Simulation summary

Within PET-OMAD-S (machine-learned potential), cristobalite-type BAsO4 [I-4] is found to have an arithmetic mean of the Voigt and Reuss shear moduli of 44.01 GPa, an E_VRH of 104.0 GPa, a single-crystal elastic constant C11 of 118.2 GPa, a single-crystal elastic constant C12 of -6.88 GPa, a single-crystal elastic constant C13 of 42.25 GPa and a single-crystal elastic constant C33 of 106.1 GPa. LaSnPb₂ [P4/mmm] was studied in DFT-LDA, where its E_f equals -0.56 eV per atom. RbAgBr₂ [P4/mmm] was studied in DFT (PBE), where its volume per atom equals 33.8 Å3/atom. Within DFT (PBEsol), Au2S [Pn-3m] (+1% biaxial strain in the (001) plane) is found to have a lowest zone-center optical phonon frequency (negative if imaginary) of 17.52 cm⁻¹. In the lab, BaH2 (Pnma) shows a volume of 18.54 Å³/atom (diffraction). Within PET-OMAD-S (machine-learned potential), BaH₂ [Fm3̄m] is found to have a volume per atom of 20.2 Å3/atom. AlB2-type TiB₂ [P6/mmm] was studied in r2SCAN meta-GGA (remark: doubtful), where its free-carrier plasma energy in the c direction equals 3.498 eV. Nb2MoN3 [P-6m2] was studied in DFT (PBEsol), where its density ρ equals 8.615 g/cm3, its mean nearest-neighbor separation equals 2.192 Å, its a equals 2.912 Å, its lattice parameter c equals 8.500 Å and its average nearest-neighbor distance at the 6-coordinate Nb site equals 2.210 Å. ScPbSe2 [P4/mmm] was studied in PET-OMAD-S (machine-learned potential), where its mixing enthalpy with respect to Fm3̄m ScSe and Fm3̄m PbSe equals 191.6 meV/atom.